We ran PBE+D3(BJ) on GaBNP (P-6m2) (+1.6% uniaxial strain along [11-20]) and found that its calculated smallest direct gap is 0.482 eV.
When half-Heusler HfNiSi is calculated with PBE, the calculated smallest direct gap is 1.181 eV.
When CaMg2Bi2 (P-3m1) (-1.5% uniaxial strain along [11-20]) is calculated with GW (G₀W₀@PBEsol), the calculated smallest direct gap is 1.105 eV.
We ran PBE on rhombohedral B$_{2}$CdO$_{6}$Zr (R$\bar{3}$) (biaxially strained by +2% in the (0001) plane, cell otherwise fixed) and found that its calculated smallest direct gap is 3.945 eV.
We ran rev-vdW-DF2 on trigonal Ge$_{2}$Te$_{5}$Y$_{2}$ (P$\bar{3}$m1) (at the lattice parameters of Sc$_{2}$Ge$_{2}$Te$_{5}$) and found that its calculated smallest direct gap is 0.837 eV.
When Cs4KF5 (C2/m) is calculated with HSE06@PBE, the calculated smallest direct gap is 7.537 eV.
We ran PBEsol on orthorhombic GeHfO$_{8}$Sn$_{2}$ (Imm2) and found that its calculated smallest direct gap is 1.376 eV.
We ran PBE on chalcostibite CuS$_{2}$Sb ((001) plane strained biaxially by +1.6%) and found that its calculated smallest direct gap is 0.694 eV. Measurements on unstrained CuS2Sb (Pnma) find a smallest direct gap of 1.45 eV (powder, diffuse reflectance).
When trigonal ordered Mg$_{0.5}$Cd$_{0.5}$Te (P3m1) ((0001) plane strained biaxially by -1.5%) is calculated with HSE06@PBE, the calculated smallest direct gap is 2.140 eV.
When zinc-blende GaP (F$\bar{4}$3m) is calculated with HSEsol, the calculated smallest direct gap is 2.447 eV. In the lab, it shows a smallest direct gap of 2.9 eV (0 K).
When orthorhombic MoSe$_{4}$Te$_{4}$W$_{3}$ (Pmm2) is calculated with HSE06, the calculated smallest direct gap is 1.341 eV.
We ran RPBE+D3 on GaAl5N6 (P31m) (-2% biaxial strain in the (11-20) plane) and found that its calculated smallest direct gap is 3.810 eV.